| Crystal | Symmetry | System | measured | Method | Remark | Result |
|---|---|---|---|---|---|---|
| C6H2B2Cl2S4 | P-1, triclinic | at 2 GPa | - | HSE06+D3 | - | calculated smallest direct gap 4.104 eV |
| lanthanum manganese iron oxide (La2MnFeO6) | R-3, rhombohedral | - | - | SevenNet-l3i5 (machine-learned potential) | - | lowest optical phonon at the zone centre (negative if imaginary) -256.7 cm⁻¹ |
| calcium manganese chloride (CaMnCl6) | R-3, rhombohedral | - | - | DFT (PBEsol) | - | formation energy -1.42 eV per atom |
| PtS | P42/m | +1% biaxial strain in the (100) plane | - | r2SCAN meta-GGA | - | energy relative to the unstrained cell 2.420 meV/atom; mean in-plane stress, positive in tension 2.267 GPa |
| Na2Al2SeS3 | C2, monoclinic | - | - | PBEsol+D3 | - | formation energy -1.35 eV per atom |
| gold silver phosphide (Au5AgP) | P4/mmm, tetragonal | - | - | PET-OMat-S (machine-learned potential) | - | shear modulus (Hill average) 15.82 GPa; Young's modulus (Hill average) 45.31 GPa; elastic constant C11 128.7 GPa; elastic constant C12 101.3 GPa; elastic constant C13 101.2 GPa; elastic constant C33 136.5 GPa |
| Ta-Ni-Pt compound TaNiPt | C2/m, monoclinic | - | - | DFT-LDA | doubtful: the average over energy may be far from the value at the Fermi level itself, and can even change the other way | density of states within about 0.4 eV of the Fermi level 0.481 states/eV per atom |
| Ba2In7Sn | P-4m2 | at 2 GPa | - | PET-OMat-S (machine-learned potential) | - | volume 30.0 Å³ per atom |
| manganese iron germanide (Mn2Fe3Ge) | P63/mmc, hexagonal | - | - | DFT-LDA | doubtful: it includes the strain energy of another functional's geometry | formation energy 0.23 eV per atom |
| scandium palladium germanide (ScPd5Ge2) | Immm, orthorhombic | - | - | DFT (PBEsol) | - | volume 16.1 Å³ per atom |
| Rb2GeClBr5 | I4mm, tetragonal | +2.4% (001) biaxial strain | - | DSH | - | calculated smallest direct gap 3.757 eV |
| platinum iron nickel silicide (Pt2FeNi2Si2) | C2/m, monoclinic | uud state | - | HSE06 hybrid DFT | doubtful: the cells may be in different spin or electronic states, so their differences needn't come from the stated change | magnetic moment 0.20 μB per atom |
| antiperovskite Ca3SnO | Pm-3m, cubic | -0.75% (110) biaxial strain | - | HSE06 hybrid DFT | - | calculated band gap 0.39 eV |
| LiNbO3-type ZnGeO3 | R3c | -1.6% biaxial strain in the (11-20) plane | - | r2SCAN meta-GGA | - | volume 9.3 Å³ per atom |
| Fe-Pd-Pt compound Fe2Pd8Pt | C2/m, monoclinic | - | - | TM | - | magnetic moment 0.86 μB per atom |
| barium platinum silicide (BaPt3Si) | P4/nmm, tetragonal | - | - | DFT-LDA | - | calculated band gap 0.00 eV |
| CsRbBr2I4 | R-3m, rhombohedral | - | - | DFT (PBEsol) | - | elastic Debye temperature 87.46 K |
| yttrium gallium oxide (Y3GaO6) | Cmc21, orthorhombic | +2% equibiaxial strain in (001), other strain components zero | - | HSE06+BSE | - | refractive index at 589 nm with excitons 2.048 |
| Ba3PbO4 | Amm2 | - | - | SCAN | - | onset of strong absorption (10 per μm) 3.053 eV; reflectance at 589 nm 17.07 %; refractive index at 589 nm 2.408; extinction coefficient at 589 nm 0.000; refractive index at 193 nm 1.689; extinction coefficient at 193 nm 0.834 |
| karrooite (MgTi2O5) | Cmcm | +0.8% biaxial strain in the (010) plane | unstrained MgTi2O5 (Cmcm): volume 11.37 Å³/atom (diffraction) | PET-OMAD-S (machine-learned potential) | - | volume 11.4 Å³ per atom |
| magnesium indium nitride (Mg2In6N) | Fm-3m, cubic | - | - | HSE06 hybrid DFT | - | volume 23.8 Å³ per atom |
| CsKNa2Mg4As4 | I4mm, tetragonal | - | - | HSE06 hybrid DFT | - | calculated band gap 1.46 eV |
| potassium lutetium oxide (KLuO2) | P63/mmc, hexagonal | - | - | DFT (PBEsol) | - | bulk modulus 93 GPa |
| AgC2N3 | Cmcm, orthorhombic | uniaxial [001] strain of +2% | - | DFT (PBEsol) | - | energy relative to the unstrained cell 1.236 meV/atom; uniaxial stress, positive in tension 1.506 GPa |